DFT results

[r2SCAN+D3(BJ)] Cd4Hg2Se2TeS3 (space group C2): heat of formation = -0.56 eV/atom
[evGW0@PBEsol] ZnS (space group P3m1): calculated bandgap energy = 3.52 eV [lab value: ZnS (β, F-43m): band gap = 3.6 eV (0 K)]
[PBEsol] CsAlS2 (space group No. 15): transverse wave speed c_T in a polycrystalline solid = 1.656 km s⁻¹, Debye characteristic temperature from elastic data = 176.7 K
[HSE06] Rh2B3 (space group P63/mmc): lowest Γ-point phonon frequency excluding acoustic modes (imaginary reported as negative) = 103.8 1/cm
[r2SCAN] Cs2SnBr3ClI2 (space group No. 42): heat of formation = -1.49 eV/atom
[PBEsol] Cd4MgZnSe5Te (space group No. 8): cell volume per atom = 27.8 Å³/atom
[SG4] CoPtSe4 (space group No. 10), +3% uniaxial deformation along [010], cell otherwise fixed: calculated bandgap energy = 0.00 eV
[PBEsol] NbRuNiCu (space group No. 47): lattice constant a = 3.511 Å, b-axis lattice constant = 3.746 Å, c lattice constant = 3.957 Å, density = 10.09 g cm⁻³, mean NN distance = 2.567 Å
[HSE06+D3(BJ)] Nb2O5 (space group No. 59): cell volume per atom = 13.7 Å³/atom [lab value: Nb2O5 (C2/c): volume = 11.91 Å³/atom (diffraction)]
[r2SCAN] In5AlP4Bi2 (space group P3m1) (remark: without LO-TO splitting): highest optical phonon frequency at Γ = 414 1/cm
[PBEsol] YRhTe (space group No. 216): lowest Γ-point phonon frequency excluding acoustic modes (imaginary reported as negative) = 145.9 1/cm, lattice thermal conductivity at 300 K, averaged over x, y and z = 8.105 W m⁻¹ K⁻¹, κ_l,avg (300 K, no isotope scattering) = 8.258 W m⁻¹ K⁻¹
[B1WC] Mg5SSe4 (space group Immm), +3.6% uniaxial strain along [010], other dimensions held: calculated minimum direct energy gap = 2.889 eV
[r2SCAN] PbGe12Si3 (space group No. 156) (remark: without LO-TO splitting): highest optical phonon frequency at Γ = 397 1/cm
[optPBE-vdW] Hf2RhZn (space group No. 225): lowest Γ-point phonon frequency excluding acoustic modes (imaginary reported as negative) = 76.26 1/cm
[PBEsol+D3(BJ)] Pb2Be4S3Se3 (space group No. 156): electronic density of states near the Fermi level (within about 0.4 eV) = 0.218 states/eV per atom
[PET-OMat-S (machine-learned potential)] Ti2NiPd5 (space group No. 139): cell volume per atom = 14.6 Å³/atom
[HSE06] CaIrRhO6 (space group P312) (remark: doubtful): cell volume per atom = 12.8 Å³/atom
[PET-OMat-S (machine-learned potential)] MgCdGe2As4 (space group I-4): elastic stiffness constant C44 = 33.58 GPa, Poisson's ratio (Voigt–Reuss–Hill average) = 0.280, longitudinal acoustic velocity (polycrystalline average) = 4.263 km s⁻¹, transverse wave speed c_T in a polycrystalline solid = 2.356 km s⁻¹, Debye characteristic temperature from elastic data = 264.0 K
[r2SCAN] Ba2MgCaSe4 (space group No. 10): lattice constant a = 7.568 Å, b-axis lattice constant = 4.362 Å, c lattice constant = 7.606 Å, density = 4.593 g cm⁻³, mean NN distance = 3.008 Å, β (conventional cell) = 109.4 °
[HSE06] CoSi (space group No. 62), -0.5% strain applied along the [010] axis: calculated bandgap energy = 0.00 eV
[MACE-MPA-0 (machine-learned potential)] MgWCl6 (space group No. 148): heat of formation = -1.24 eV/atom
[PBEsol] Ti3WZn2 (space group No. 123): elastic stiffness constant C33 = 170.6 GPa, elastic stiffness constant C44 = 79.02 GPa, polarization-averaged intraband plasma energy = 3.614 eV, in-plane Drude plasma frequency = 4.095 eV, free-carrier plasma energy in the c direction = 2.373 eV, orientationally averaged ρλ figure of merit = 12.38 10⁻¹⁶ Ω m²
[PBEsol] ZnAg3 (space group No. 47) (remark: without LO-TO splitting): highest optical phonon frequency at Γ = 174 1/cm
[rVV10] PCl3 (space group P63), at 1.5 GPa: lowest Γ-point phonon frequency excluding acoustic modes (imaginary reported as negative) = 68.26 1/cm
[PET-OMat-S (machine-learned potential)] PtAl5 (space group No. 164) (remark: without LO-TO splitting): highest optical phonon frequency at Γ = 350 1/cm
[LDA] Sc3S2 (space group R-3m), +6.75% shear strain between [11-20] and [0001]: electronic density of states near the Fermi level (within about 0.2 eV) = 0.929 states/eV per atom, strain energy per atom = 13.27 meV per atom, shear stress τ = 3.327 GPa
[HSE06] Ta3V3N4 (space group P4mm): calculated bandgap energy = 0.00 eV
[r2SCAN+SOC] BaCaAg2As2 (space group No. 164), +2% isotropic strain within the (11-20) plane: strain energy per atom = 6.170 meV per atom, average of the two in-plane principal stresses (tension taken as positive) = 1.914 GPa
[PBEsol on HSE06 bands+SOC] 3R-AgGaO2: isotropic average of the electron mobility at T = 300 K = 253.8 cm²/Vs, electron mobility perpendicular to the c axis at 300 K = 196.1 cm²/Vs, electron mobility μ_e in the c direction at 300 K = 369.4 cm²/Vs, electron mobility (strain-plane average, 300 K) = 196.1 cm²/Vs, out-of-plane component of the electron mobility μ_n under in-plane strain (300 K) = 369.4 cm²/Vs, isotropically averaged hole mobility (T = 300 K) = 27.05 cm²/Vs
[PET-OMat-S (machine-learned potential)] orthorhombic SrZrO3 (space group No. 62), -1% isotropic strain within the (001) plane: cell volume per atom = 14.0 Å³/atom [lab value: unstrained SrZrO3 (Pnma): volume = 13.79 Å³/atom (diffraction)]
[LDA (VWN)] VS2 (space group No. 166): electronic density of states near the Fermi level (within about 0.2 eV) = 0.820 states/eV per atom, average Fermi velocity = 2.662 10⁵ m/s, maximum site-projected spin moment = 0.001 μ_B
[PBEsol] Mo4ZrN4 (space group No. 87): electronic density of states near the Fermi level (within about 0.2 eV) = 0.475 states/eV per atom